DFT results

## RhAsTe (space group Pmn2₁, orthorhombic)
r²SCAN-L results
atomic volume: 21 A^3/atom

## Au₃Ag (space group Pmm2, orthorhombic)
r²SCAN-L results
atomic volume: 18 A^3/atom

## Zr₅Mo₂ (space group I4/mmm, tetragonal)
PET-OMAD-S (machine-learned potential) results
atomic volume: 20 A^3/atom

## Ag₂Ni₃In (space group R-3m, rhombohedral)
LDA results
atomic volume: 14 A^3/atom

## LuInOSe₂ (space group P4/nmm, tetragonal)
MACE-MPA-0 (machine-learned potential) results
atomic volume: 21 A^3/atom

## W₆RhNi (space group Pm-3, cubic)
MACE-MPA-0 (machine-learned potential) results
atomic volume: 15 A^3/atom

## BaLaTe₂ (space group C2/m, monoclinic)
r²SCAN+SOC results
atomic volume: 38 A^3/atom

## Al3GaSnAs2Se (space group Cm)
PET-MAD-S 1.6 (machine-learned potential) results
atomic volume: 25 A^3/atom

## AlPO₄ (aluminum phosphate) (space group Cmmm, orthorhombic)
PET-MAD-S 1.6+D3(BJ) (machine-learned potential) results
atomic volume: 8 A^3/atom
experiment: AlPO4 (P3121): volume = 12.86 Å³/atom (diffraction)

## Mn₂CoZn (space group P4mm, tetragonal)
HSEsol results
atomic volume: 14 A^3/atom

## MgCu₂Zn₃ (space group P6/mmm, hexagonal)
PET-OMAD-S (machine-learned potential) results
atomic volume: 15 A^3/atom

## HfSn₂ (space group Cmcm, orthorhombic)
HISS results
atomic volume: 22 A^3/atom